Formula  Space group  Case  Theory  Result  measured
KLaZr2O6  P4/mmm  -  SevenNet-l3i5 (machine-learned potential)  shear modulus (Hill average) 77.46 GPa; Young's modulus (Hill average) 199.1 GPa; elastic constant C11 286.3 GPa; elastic constant C12 68.63 GPa; elastic constant C13 92.12 GPa; elastic constant C33 315.6 GPa  -
4H-SiC  P63mc  started as P63mc  PBEsol  shear modulus (Hill average) 186.0 GPa; Young's modulus (Hill average) 436.1 GPa; elastic constant C11 496.8 GPa; elastic constant C12 113.6 GPa; elastic constant C13 57.29 GPa  Young's modulus 480 GPa (4H, single crystal, 298 K, p-type layer, doubly-clamped beams, resonant beam frequency), C11 502 GPa (hexagonal (4H, 6H), single crystal, one value given for both 4H and 6H), C12 95 GPa (hexagonal (4H, 6H), single crystal, one value given for both 4H and 6H), C13 52 GPa (4H, 300 K); SiC (phase not stated): shear modulus 183 GPa (ceramic, pressureless sintered, density 3163 kg/m3)
NaCl-type SnSe  -  -  PBE  shear modulus (Hill average) 29.81 GPa; Young's modulus (Hill average) 74.50 GPa; elastic constant C11 125.8 GPa; elastic constant C12 11.44 GPa; elastic constant C44 18.67 GPa; Poisson's ratio (Hill average) 0.249  SnSe (Pnma): Young's modulus 26.4 GPa (ultrasonic pulse echo); SnSe (α, Pnma): shear modulus 16 GPa, Poisson's ratio 0.22
monoclinic Li2FeCoO4  C2/m  -  PET-OMat-S (machine-learned potential)  shear modulus (Hill average) 62.95 GPa; Young's modulus (Hill average) 159.8 GPa  -
γ-CuBr  -  -  r²SCAN  shear modulus (Hill average) 10.63 GPa; Young's modulus (Hill average) 29.80 GPa; elastic constant C11 58.22 GPa; elastic constant C12 46.75 GPa; elastic constant C44 16.04 GPa  C11 43.5 GPa, C12 34.9 GPa, C44 14.7 GPa
orthorhombic Ga3NPAs  Imm2  -  PBEsol  shear modulus (Hill average) 53.79 GPa; Young's modulus (Hill average) 136.2 GPa; Poisson's ratio (Hill average) 0.267; Vickers hardness (empirical estimate) 8.122 GPa; longitudinal speed of sound in a polycrystal 5.708 km/s; transverse speed of sound in a polycrystal 3.221 km/s  -
Na2MnNiO4  I-4m2  -  PET-OMat-S (machine-learned potential)  shear modulus (Hill average) 61.85 GPa; Young's modulus (Hill average) 153.2 GPa; elastic constant C11 187.0 GPa; elastic constant C12 67.07 GPa; elastic constant C13 46.83 GPa; elastic constant C33 186.1 GPa  -
tetragonal Pb2ZrNbO6  P4mm  -  MACE-MPA-0 (machine-learned potential)  shear modulus (Hill average) 22.68 GPa; Young's modulus (Hill average) 63.54 GPa; elastic constant C11 172.2 GPa; elastic constant C12 93.00 GPa; elastic constant C13 78.58 GPa; elastic constant C33 131.7 GPa  -
TiSi2-type RuAl2  -  -  PBEsol  shear modulus (Hill average) 109.9 GPa; Young's modulus (Hill average) 273.7 GPa; Poisson's ratio (Hill average) 0.246; longitudinal speed of sound in a polycrystal 7.215 km/s; transverse speed of sound in a polycrystal 4.188 km/s; elastic Debye temperature 578.2 K  Debye temperature 520 K (orthorhombic TiSi2 type, ceramic, from elastic constants, ultrasonic pulse echo)
tetragonal PbSiS4  P-4m2  -  LDA  shear modulus (Hill average) 15.83 GPa; Young's modulus (Hill average) 41.51 GPa; elastic constant C11 121.3 GPa; elastic constant C12 7.96 GPa; elastic constant C13 22.36 GPa  -
Zn3GaAlO6  R3m  -  SevenNet-0 (machine-learned potential)  shear modulus (Hill average) 44.52 GPa; Young's modulus (Hill average) 122.1 GPa; elastic constant C11 215.7 GPa; elastic constant C12 150.8 GPa; elastic constant C13 102.6 GPa; elastic constant C33 274.8 GPa  -
rhombohedral Ta2MoCo9  R3m  -  MACE-MPA-0 (machine-learned potential)  shear modulus (Hill average) 108.6 GPa; Young's modulus (Hill average) 281.9 GPa; elastic constant C11 395.6 GPa; elastic constant C12 169.5 GPa; elastic constant C13 138.6 GPa; elastic constant C33 407.6 GPa  -
cubic SnS  Fm-3m  using the PbS cell parameters  LDA  shear modulus (Hill average) 31.72 GPa; Young's modulus (Hill average) 77.81 GPa; elastic constant C11 118.4 GPa; elastic constant C12 11.98 GPa; elastic constant C44 22.14 GPa; Poisson's ratio (Hill average) 0.227  unstrained SnS (Pnma): shear modulus 23.11 GPa (polycrystal, 97% dense, ultrasonic speeds), Young's modulus 39.6 GPa (ultrasonic pulse echo), Poisson's ratio 0.37 (ultrasonic pulse echo)
rhombohedral ordered Cd0.2Hg0.8S  R3m  -  Stillinger-Weber (force field)  shear modulus (Hill average) 27.19 GPa; Young's modulus (Hill average) 71.86 GPa; elastic constant C11 106.6 GPa; elastic constant C12 48.60 GPa; elastic constant C13 45.55 GPa; elastic constant C33 110.8 GPa  -
LiAgSe  F-43m  on the lattice of LiAgS  PBEsol  shear modulus (Hill average) 16.79 GPa; Young's modulus (Hill average) 47.52 GPa; elastic constant C11 112.2 GPa; elastic constant C12 83.99 GPa; elastic constant C44 18.87 GPa  -
tetragonal ordered Ge0.75Si0.25  P-4m2  -  vdW-DF  shear modulus (Hill average) 42.92 GPa; Young's modulus (Hill average) 102.7 GPa; elastic constant C11 121.6 GPa; elastic constant C12 13.86 GPa; elastic constant C13 34.48 GPa; elastic constant C33 97.65 GPa  -